Task: estimate the rev-vdW-DF2 result for an ordered monolayer of the thiol C12H10S (R-SH → RS* + ½ H2, R = biphenyl-4-yl) on bare (100)-oriented TiN surface (remark: this kind of calculation missed its lab check).
Answer: surface density that minimises the energy per adsorbed molecule (3.2, 3.74 and 4.48 compared) 3.20 molecules/nm²

As measured, ScOs2 (P63/mmc) has an electron–phonon coupling constant of 0.64 (hexagonal Laves C14, MgZn2-type, by McMillan's formula, heat capacity with McMillan inversion).
Task: estimate the r²SCAN result for MgZn2-type ScOs2 (remark: not checked against measurements).
Answer: electron-phonon coupling strength λ 0.962, a-axis transport EPC constant 0.933, transport electron-phonon coupling constant λ_tr along c 0.964 and ω_log 13.3 meV

Q: What does RPBE on rescaled r2SCAN geometries give for an unsupported (0001) film with a thickness of 0.72 nm, made of TaN in P-6m2 (5-layer slab, Ta-terminated on both sides) (remark: not checked against measurements)?
A: The energy per atom relative to the bulk crystal at 0 K (excess atoms referenced to Ta metal) is 0.561 eV/atom and the surface energy per nominal area at 0 K (excess atoms referenced to Ta metal) is 2.96 J m-2.

Task: estimate the HSE06 result for the (N(O) + N(O)) complex in InGaZnO4 in P2/m (cation-ordered cell, minimum-energy defect configuration for every charge state) (remark: the supercell may bias an open shell's anisotropy; not checked against measurements).
Answer: change in formation energy per unit tensile biaxial strain in the (001) plane for charge state +1 with the Fermi level at the valence band maximum 106 meV/% and strain derivative of the defect formation energy under uniaxial tension along [100], charge state +1, Fermi level at the VBM -29 meV/%

Task: estimate the ωB97X-D3(BJ) result for gaseous Pt(cod) (name: (1,5-cyclooctadiene)platinum).
Answer: shortest distance from the central platinum atom to a ligand carbon atom 2.035 angstrom and center-to-ligand d_max(Pt–C) 4.409 angstrom

Task: estimate the B2GP-PLYP-D3(BJ)//ωB97X-D3(BJ) result for the gas-phase dissociative ionization e⁻ + AuMe(PH3) → Au(PH3) + CH3⁺ + 2 e⁻ (remark: not checked against measurements).
Answer: thermodynamic threshold (T = 0 K) 13.00 eV

Task: estimate the r2SCAN+rVV10 result for the reaction Si-H + H2 → Si-H + H2 of one molecule with one Si-H bond in H12Si108 model of a-Si:H with 10% H (at one 1.5 Å bond picked for a low transition state, with the attacked Si bonded to 1 H and 3 Si, and the leaving H to 1 Si) (remark: barely checked against measurements; a learned potential made the glass; other bonds change too; probably about 0.2 eV too low, to judge by coupled cluster on molecules; the highest of 2 saddles; a higher saddle may lie on the way).
Answer: activation energy relative to the molecule's lowest-energy state next to the bond 0.71 eV

Q: What does HSE06 give for a Zn(Sc) center in ordered Sc0.125Al0.875N in Cm (ordered alloy) (remark: the host's gap may be too narrow; not checked against measurements)?
A: The acceptor ionization energy (1-/0) is 1.11 eV and the transition level ε(1-/0) measured down from the CBM is 4.27 eV.

Task: estimate the B2GP-PLYP-D3(BJ)//ωB97X-D3(BJ) result for the gas-phase dissociative electron attachment e⁻ + SbOF3 → SbF3 + O⁻ (remark: not checked against measurements).
Answer: thermodynamic threshold (T = 0 K) 0.52 eV

Q: What does TASK on r2SCAN geometries give for Ge (Fd-3m) with In on 3.12% of the Ge sites (1.4×10²¹ cm⁻³) (periodic array of neutral dopants, at the undoped r2SCAN lattice, no spin-orbit coupling, conduction band edge taken at L) (remark: not checked against measurements)?
A: The hole Fermi energy measured down from the top of the valence band is 0.509 eV and the distance of the Fermi level below the bottom of the conduction band is 1.181 eV.

Task: estimate the transition-state theory on rev-vdW-DF2//r2SCAN+rVV10 result for the etch step CH3Cl(g) → CH3 (on 1 N) + Cl (on 1 Si) (CH3Cl breaking its C-Cl bond) on bare (0001) surface of β-Si3N4 (1.50 nm² slab cell) (remark: not checked against measurements; the surface is metastable, as it has a lower form).
Answer: log10 of the rate per vacant site in s⁻¹ for barrier crossing from the gas phase, 1 Torr and 250 °C 1.8, log10 of the rate per vacant site in s⁻¹ for barrier crossing from the gas phase, 1 Torr and 600 °C 1.7, log10 of the unimolecular rate constant in s⁻¹ at 25 °C, adsorbed state to transition state -2.6, log10 of the unimolecular rate constant in s⁻¹ at 250 °C, adsorbed state to transition state 3.7 and log10 of the unimolecular rate constant in s⁻¹ at 600 °C, adsorbed state to transition state 7.1

Q: What does r²SCAN give for an O atom (bonded to 2 In and 1 Ga; 2.96 Å from the defect) at interstitial H (charge -1; as H on metal; nearest metals In at 1.8 Å, In at 1.8 Å, In at 3.2 Å, In at 3.3 Å and In at 3.5 Å) in In-Ga-Zn oxide (amorphous, 10:1:1 metal atomic ratio) (remark: such values missed their lab check; a learned potential made the glass; usually not the lowest form at this charge; includes a lasting rearrangement of the glass)?
A: The ¹⁷O quadrupole coupling C_Q (eQV_zz/h) is 4.18 MHz and the asymmetry parameter η of the electric field gradient tensor is 0.45.

Q: What does r²SCAN give for ZrO2 (Pca2₁) doped with Si at 6.25% of the cation sublattice (Zr30Si2O64 SQS supercell, one configuration, matched to the polar phase's (111) plane at 0% biaxial strain, own lowest-energy orientation) (remark: not checked against measurements)?
A: The short lattice constant of the pseudocubic cell is 5.064 angstrom, the median of the three pseudocubic lattice parameters is 5.070 angstrom and the largest pseudocubic lattice parameter is 5.310 angstrom.

Q: What does PBEsol (partly with r2SCAN force constants) + T-matrix and Boltzmann transport give for Be on Si's site in 3C-SiC in F-43m (charge -1, 1 unpaired electron, no free-carrier scattering) (remark: the same calculation in r2SCAN missed its lab check on dopants that give free carriers; the defect's scattering is probably a little low; leaves out scattering by the defect's spin or reorientation; may not be converged in the phonon mesh; from a small supercell, whose images affect the defect strongly; sensitive to a small gap between the defect's levels)?
A: The 300 K lattice thermal conductivity at a defect density of 1E17 cm-3 is 482 W m⁻¹ K⁻¹, the phonon heat conductivity for 1 × 10¹⁸ defects per cubic centimetre at room temperature is 478 W m⁻¹ K⁻¹, the κ_L at room temperature with 1 × 10¹⁹ defects/cm³ is 437 W m⁻¹ K⁻¹, the κ_L at room temperature with 1 × 10²⁰ defects/cm³ is 278 W m⁻¹ K⁻¹ and the lattice thermal conductivity at room temperature for a defect concentration of 1 × 10²¹ cm⁻³ is 115 W m⁻¹ K⁻¹.

Q: What does rev-vdW-DF2 on r2SCAN+rVV10 geometries give for one Ar atom in fluorinated silica glass (SiOF) at 7 at.% F (simulated as Si36F8O68) (guest in the most stable position of one cell, its centre 3.13 Å from the nearest atom of the empty glass, nearest guest–host pair Ar–O at 3.19 Å) (remark: not checked against measurements; the glass is a bond-switching model)?
A: The gas insertion energy E_ins (w.r.t. the free gas, negative for binding) is -0.22 eV.

Task: estimate the rev-vdW-DF2 result for the surface reaction MoO(OH)F2* + H* ⟶ MoOF2* + H2O* on the Mo(110) slab (remark: the saddle is only one stage's, and another may be higher; DFT didn't follow the whole path).
Answer: stretched Mo-O bond length in the TS geometry (bond breaking) 2.08 angstrom, forming O-H bond distance at the TS 1.32 angstrom, absolute value of the transition-state imaginary frequency, frozen slab 1343 1/cm, net Bader charge on the adsorbate in the activated complex -1.42 e and zero-point energy correction to the forward activation energy -0.10 eV

Q: What does r2SCAN+rVV10 + harmonic transition-state theory on rescaled rev-vdW-DF2 geometries and vibrations give for fluorine diffusion from below toward the Cu(111) surface (2.0 F atoms/nm², from the most stable subsurface site within 2.15 Å of the surface to the most stable surface site) (remark: not checked against measurements; almost no barrier, so only a formal rate)?
A: The log10 k (k in s⁻¹) at 200 °C is 12.9, the log10 k (k in s⁻¹) at 300 °C is 13.0 and the log10 k (k in s⁻¹) at 400 °C is 13.0.

Q: What does PBE0-D3(BJ) on r2SCAN+rVV10 geometries give for one Ar atom in hydrogenated a-SiC containing 42 atom % H (Si40C44H60 supercell) (guest in the most stable position of one cell, its centre 2.26 Å from the nearest atom of the empty glass, nearest guest–host pair Ar–H at 2.44 Å) (remark: not checked against measurements; the glass is a bond-switching model)?
A: The gas insertion energy E_ins (w.r.t. the free gas, negative for binding) is 0.05 eV.

Q: What does r2SCAN+rVV10 give for polar orthorhombic (Pca21) Hf0.5Zr0.5O2 with Sr on 6.25% of the cation sites and compensating vacancies on 3.12% of the O sites ((111) film at -2% biaxial strain, one quasi-random Hf15Zr15Sr2O62 cell, single domain, axis 1 the long one and 3 along the polarization as counted from fluorite) (remark: not checked against measurements)?
A: The C44 is 82 GPa, the C55 is 78 GPa and the C66 is 98 GPa.

Q: What does r2SCAN+rVV10 give for a C atom (bonded to H, C and S, and to Ru of the surface) of intact adsorbed thiophene on Ru(0001) surface with a 1/4 ML p(2×2) oxygen adlayer in hcp hollow sites (θ = 0.99 nm⁻²) (remark: partly dissociated, with a bond stretched by over 18%; a bond of the surface opens)?
A: The carbon–hydrogen bond length is 1.09 angstrom, the C–C bond length is 1.46 angstrom, the carbon–sulfur bond length is 1.80 angstrom, the r(C_ads–Ru_surf) is 2.16 angstrom and the Δz above the uppermost heavy atom of the adsorbate-free surface is 0.9 angstrom.

Task: estimate the ωB97M-V//ωB97X-D3(BJ) result for gaseous Sb(NH2)2 (name: diamidoantimony) (remark: not checked against measurements).
Answer: vertical ionisation energy (VIE) 6.94 eV, IE_ad 6.43 eV, electron affinity (vertical) 0.33 eV, adiabatic electron affinity (AEA) 0.92 eV and vertical detachment energy (VDE) of the anion 1.13 eV

Q: What does r2SCAN+rVV10 give for polar orthorhombic (Pca21) Hf0.5Zr0.5O2 with Ca on 3.12% of the cation sites, compensating vacancies on 1.56% of the O sites and uncompensated vacancies on 1.56% of the O sites (stress-free, one quasi-random Zr16Hf15CaO62 cell, uniform polarization reversal with oxygen crossing the cation planes, through Pbcm) (remark: not checked against measurements)?
A: The ferroelectric switching energy barrier is 148.6 meV per formula unit, the reaction energy of polarization switching, E_final − E_initial, without dopant rearrangement is 9.2 meV per formula unit and the spontaneous polarisation along c, taken as half the switched charge is 66.5 μC/cm2.

Task: estimate the ωB97M-V/C-PCM//B3LYP-D4 result for the aqueous cleavage of the Si-O bond of Si(OH)2F-OSiH3 (a cluster model of SiO2) by water (helped by H2PO4⁻) (3 further explicit waters, etchant at 1 mol/L, associative path) (remark: this method missed its lab check; in ωB97M-V/SMD it lies below a neighboring minimum, so is no barrier from that side).
Answer: Gibbs free energy of the second transition state (H transfer) relative to the separated reactants at 25 °C 26.5 kJ/mol

Q: What does ωB97M-V/SMD//B3LYP-D4 give for Si–Si bond scission in SiH(SiH3)2-SiH3 (Si cluster model) by aqueous F⁻ in the presence of NH4⁺ (with 3 extra waters treated explicitly, 1 mol L⁻¹ preassembled etchant, via an associative path other than the lowest path identified) (remark: this method missed its lab check; rough, as a constrained structure stands in for a saddle)?
A: The largest free energy barrier at 25 °C measured from the reactants or any preceding minimum is 120.3 kJ/mol.

Q: What does optB88-vdW//rev-vdW-DF2 give for NiCp adsorbed on Ni/Si-terminated NiSi(010) (axes b < a < c) (remark: the same calculation in rev-vdW-DF2 missed its lab check)?
A: The formation energy, ΔE_form, using solid Ni, CH4 gas and H2 gas as references is 4.13 eV.

Q: What does r²SCAN give for Ti_Al substitution at the Σ5 (310)[001] STGB in Cu3Au-type Al3Sc (GB solute coverage = 0.95 atoms nm⁻²) (remark: the functionals differ on the solute's moment)?
A: The magnetic moment at the Ti solute site is 0.53 μB.

Task: estimate the r²SCAN result for an Y(Ni) center in B2 NiAl (remark: not checked against measurements).
Answer: relaxation volume ΔV_rel 21.7 Å³, formation energy sensitivity to equibiaxial tensile strain in the (001) plane, ∂E_form/∂ε -172 meV/% and ∂E_form/∂ε for [100] uniaxial loading with free lateral relaxation, tensile strain positive -53 meV/%

Q: What does rev-vdW-DF2 with HSE06 band edges give for a Mg(Ca) center in alpha-CaF2 (using elemental reference phases for the atomic chemical potentials) (remark: not checked against measurements)?
A: The defect formation energy at mid-gap is 1.99 eV and the lowest-formation-energy charge state at midgap is 0.00 e.

Task: estimate the DD-RSH-CAM result for a Zr(C) center in cubic diamond (C).
Answer: shortest Zr–C separation, defect charge +1 1.88 angstrom, magnitude of the Zr displacement from its lattice site for defect charge +1 0.45 angstrom, shortest Zr–C separation, defect charge 0 1.87 angstrom, magnitude of the Zr displacement from its lattice site for defect charge 0 0.48 angstrom, shortest Zr–C separation, defect charge -1 1.90 angstrom and magnitude of the Zr displacement from its lattice site for defect charge -1 0.09 angstrom

Q: What does RPBE on r2SCAN+rVV10 geometries give for a short-circuited SrRuO3/BaTiO3/SrRuO3 (001) capacitor with a tetragonal P4mm film and RuO2-terminated electrodes (17 cation planes thick, ending in BaO, cubic perovskite SrRuO3 strained to fit the film, abrupt single-domain model, with Sr in place of all the outermost cations at its top interface, at the bottom electrode) (remark: the same calculation in r2SCAN+rVV10 missed its lab check; sensitive to spin; a band edge may be pinned at the Fermi level; includes any change in the interface's bonding)?
A: The Φ_n(P away from electrode) − Φ_n(P toward electrode) is 0.69 eV.

Task: estimate the r²SCAN result for Ga on Si's site next to Ga on Si's site in diamond cubic Si in Fd-3m (in its lowest form at each charge).
Answer: lowest of the three principal elastic dipole components, charge -1, Fermi level pinned to the VBM (positive = lattice dilation) -1.1 eV, intermediate principal value of the elastic dipole tensor (positive = expansive) for charge state -1, Fermi level at the VBM 6.1 eV and largest elastic dipole eigenvalue at charge -1, Fermi energy at the valence-band maximum (positive if the lattice expands) 6.1 eV

Q: What does HSE06 give for a Cu(i) center in α-quartz SiO2 in P3221 (charge 0, spin 1/2, about C2 symmetry, nucleus: O with 2 Si at 1.61 to 1.62 Å, 3.01 Å from the atom with the most spin, mean of 2 alike) (remark: this charge is never the stable one)?
A: The isotropic hyperfine parameter a for ¹⁷O is -6.26 MHz, the ¹⁷O dipolar hyperfine coupling T (A∥ = a_iso + 2T) is -0.45 MHz, the e²qQ/h for ¹⁷O is -5.34 MHz, the η_Q is 0.35, the integrated spin magnetization in the atom's Voronoi volume is 0.006 electrons and the s-projected spin magnetization within the atom's PAW sphere is 0.001 electrons.